DFT results

With r²SCAN+SOC, we obtain for the (10-10) surface of TiNb2C (space group P63/mmc) (13.3 Å film) a work function of 3.46 eV.

With DFT (PBEsol), we obtain for a (110)-oriented surface of Hf5Zn (space group P4/mmm) (4.4 Å film) a work function of 4.14 eV.

With r²SCAN+SOC, we obtain for the (11-20) surface of Zr2WVC4 (space group R3m) (4.7 Å film) a work function of 3.79 eV.

With HSE06 hybrid DFT, we obtain for the (001) surface of TaPd3 (space group Pmmn) (9.7 Å film) a work function of 4.79 eV.

With r2SCAN meta-GGA, we obtain for a (100)-oriented surface of PdAu4In (space group C2/m) (13.0 Å film) a work function of 4.82 eV.

Calculations on a (100)-oriented surface of HfCuSi2 (space group P4/nmm) (7.3 Å film) with r2SCAN meta-GGA yield a work function of 4.44 eV.

With HSE06 hybrid DFT, we obtain for S-site N (site 3 of 9) in a sheet of Hf3Zr2S9Te (1 in 18) (remark: doubtful) a work function of 6.42 eV.

With HSEsol, we obtain for the (10-11) surface of TaNiSi (space group R-3m) (6.6 Å film) a work function of 4.82 eV.

With MS0, we obtain for a (001)-oriented surface of Y2C (space group Fd-3m) (7.7 Å film) a work function of 2.76 eV. When Y2C (R-3m) is measured, the work function is 2.9 eV (polycrystal, photoelectron spectroscopy).

Calculations on a film, in (110) orientation, of MgYPdAu (about 12 Å thick, with Zn for the outermost Au) with DFT (PBEsol) yield a work function of 3.42 eV.

Calculations on a (100)-oriented surface of BaPt2Zn2 (space group I4/mmm) (10.8 Å film) with BEEF-vdW yield a work function of 3.63 eV.

Calculations on S-site Br in a sheet of GaSF (1 in 12) with r2SCAN meta-GGA (remark: doubtful) yield a work function of 3.02 eV.

Calculations on a (11-20)-oriented surface of PdNiF2 (space group R-3m) (7.1 Å film) with DFT (PBEsol) yield a work function of 4.48 eV.

Calculations on a (11-20)-oriented surface of BaAg2 (space group P6/mmm) (7.2 Å film) with HSE12 yield a work function of 2.88 eV.

With DFT-LDA, we obtain for a (11-20)-oriented surface of delafossite PdCoO2 (space group R-3m) (8.4 Å film) a work function of 4.75 eV. Measurements on PdCoO2 (R-3m) find a work function of 7.8 eV (single crystal, (0001) face, scanning tunnelling microscopy).

Calculations on a (11-20)-oriented surface of NbPtGe (space group P-6m2) (10.8 Å film) with DFT (PBEsol) yield a work function of 4.83 eV.